Computed values

Within r2SCAN, Be₄LiP₃ in Cmcm is found to have a B0 of 82 GPa.
Ag2Th2N2TeSe in P4/nmm was studied in r2SCAN, where its B0 equals 79 GPa.
Within r²SCAN+U+rVV10, CoB2O3F(NO3) in R3 is found to have a B0 of 50 GPa.
In experiments on CuS2 (Pa-3), the bulk modulus is 99 GPa (powder, synchrotron X-ray diffraction in a diamond anvil cell to 29.6 GPa). copper disulfide in P2/m was studied in r²SCAN+rVV10, where its B0 equals 85 GPa.